TaIrCoNi (space group No. 47) by TPSS → V/N 13.0 Å³ per atom
ordered In$_{0.5}$Ga$_{0.5}$Sb$_{0.5}$As$_{0.5}$ (space group No. 160) by GGA-PBE → V/N 30.1 Å³ per atom
wurtzite BP, ε$_{biax}$ = -0.5% in the (0001) plane by LDA → V/N 11.2 Å³ per atom; vs lab value: unstrained BP (F-43m): volume 11.77 Å³/atom (diffraction)
ordered NbGe$_{0.5}$Sn$_{0.5}$ (space group No. 187) by PET-MAD-S 1.6 (machine-learned potential) → V/N 19.0 Å³ per atom
Cs$_2$SnCl$_3$I$_3$ (space group No. 160) by GGA-PBEsol → V/N 38.4 Å³ per atom
Ti$_2$NbTa$_2$C$_5$ (space group No. 160), at a pressure of 1.5 GPa by GGA-PBEsol → V/N 10.5 Å³ per atom
L12 AgPt$_3$ (space group No. 221) by GGA-PBEsol → V/N 15.3 Å³ per atom; vs lab value: volume 14.83 Å³/atom (diffraction)
InGa2N3 (space group Cmc21), -1% uniaxial strain along [100] by PET-OMAD-S (machine-learned potential) → V/N 12.6 Å³ per atom